DFT results

Q: What does DFT (LDA) give for the (010) surface of orthorhombic MgGeN2 (Pna21) (16.6 Å film)?
A: The conduction band minimum below the vacuum level is 3.71 eV.

Task: estimate the GW (G0W0 from PBE) result for 3C-SiC (F-43m).
Answer: theoretical band-gap energy 2.24 eV
Experiment gives it a band gap of 2.3 eV (β (cubic, 3C)).

Q: What does DFT-PBE give for neutral V_Hf in KLiHfN2 (Pmm2, no. 25) (relative to the pure elements, supercell of 30 atoms)?
A: The E_form is 10.11 eV.

Task: estimate the DFT-PBEsol result for Sn_Bi in InBiC3N6 (R3c, no. 161) (site fraction 1/4).
Answer: cell spin magnetic moment 1 μB and maximum site-projected spin moment 0.158 μB

Task: estimate the DFT-PBE result for the (11-20) surface plane of ZnGeN2 (zinc germanium nitride) (R3m, no. 160) (4.8 Å thick film).
Answer: conduction band minimum below the vacuum level 5.01 eV

Task: estimate the AM05 result for wurtzite cadmium(II) oxide.
Answer: cell volume per atom 16.4 Å3/atom
When CdO (Fm-3m) is measured, the volume is 12.94 Å³/atom (diffraction).

Task: estimate the DFT-PBE result for the (001) surface plane of IrPd2NiGe2 (P-4m2, no. 115) (6.4 Å thick film).
Answer: average nearest-neighbor distance ⟨dNN⟩ 2.572 angstrom, distance between the top and bottom atomic planes of the slab 4.315 angstrom and shortest interatomic distance 2.519 angstrom

Task: estimate the SCAN result for AgAl5 (C2/m, no. 12).
Answer: density of states within about 0.4 eV of the Fermi energy 0.342 states/eV per atom

Q: What does DFT-PBE give for Fe_Ru in RuNiSi2 (P21, no. 4) (doped with 25% iron)?
A: The theoretical energy gap between occupied and unoccupied states is 0.000 eV.

Q: What does DFT-PBEsol give for the (001) surface plane of pseudobrookite magnesium dititanate (15.0 Å thick film)?
A: The conduction band minimum below the vacuum level is 3.89 eV.

Task: estimate the DFT (LDA) result for the (11-20) surface plane of Al2CTe (R3m, no. 160) (9.0 Å thick film).
Answer: conduction band minimum below the vacuum level 4.04 eV

Q: What does SevenNet-0 (machine-learned potential) give for Mg3ZnSi4O12 (C2, no. 5)?
A: The speed of sound (shear waves, polycrystal) is 3.524 km/s and the elastic-constant Debye temperature TD is 485.2 K.

Task: estimate the PET-MAD-S 1.6+D3(BJ) (machine-learned potential) result for TiSiC2 (R3m) (remark: without LO-TO splitting).
Answer: highest-frequency Γ mode without LO–TO splitting 799 cm-1

Task: estimate the Buckingham (force field) result for the (100) surface plane of alpha-PbO2-type titania (4.5 Å thick film).
Answer: surface energy σ 2.42 J/m^2
In experiments on TiO2 (rutile, P42/mnm), the mean surface energy is 2.2 J/m² (surface enthalpy).

Task: estimate the PET-MAD-S 1.6 (machine-learned potential) result for griceite (lithium fluoride).
Answer: cell volume per atom 8.0 Å3/atom
Measurements on it find a volume of 8.17 Å³/atom (diffraction).

Q: What does DFT (LDA) give for the (11-20) surface of L11 PtPd (R-3m) (5.6 Å film)?
A: The E_vac − EF is 5.48 eV.

Q: What does DFT-r2SCAN give for HgZnSeTe (R3m, no. 160)?
A: The a is 4.350 angstrom, the cell length c is 21.21 angstrom, the theoretical density is 6.772 g/cm^3, the average nearest-neighbor distance ⟨dNN⟩ is 2.556 angstrom and the shortest interatomic distance is 2.440 angstrom.

Q: What does rev-vdW-DF2 give for SnGeSb4Te8 (C2/m, no. 12)?
A: The average layer spacing d_avg is 13.70 angstrom.

Q: What does r2SCAN+rVV10 give for Lu3ScAu4Sn4 (P-43m, no. 215)?
A: The B0 is 101 GPa.

Q: What does DFT-HSE06 give for a free-standing 2D crystal of Ge3Bi3Sb2AsSe12 (remark: doubtful)?
A: The ionization potential (IP) is 4.99 eV.

Task: estimate the PBE+D3(BJ) result for the (100) surface plane of CsKH2F4 (I422, no. 97) (5.9 Å thick film) (remark: doubtful: it includes the strain energy of another functional's geometry).
Answer: surface energy σ 0.19 J/m^2

Task: estimate the DFT-PBE result for the (100) surface plane of Sr2ZrTiO6 (I4/m, no. 87) (5.6 Å thick film).
Answer: theoretical min. direct gap 3.631 eV

Q: What does PBE0 give for a neutral Ce vacancy in CeO2 (I41/amd) (30-atom cell)?
A: The theoretical largest spacing between adjacent energy levels near the Fermi level is 2.792 eV, the theoretical energy gap between occupied and unoccupied states is 1.365 eV and the maximum site-projected spin moment is 0.547 μB.
In experiments on undoped CeO2 (fluorite, Fm-3m), the band gap is 3.23 eV (diffuse reflectance).

Q: What does r2SCAN+SOC give for neutral V_F (site 1 of 2) in Ta2O2F3 (C2/c, no. 15) (calculated in a cell of 28 atoms) (remark: doubtful)?
A: The density of states within about 0.4 eV of the Fermi energy is 0.381 states/eV per atom.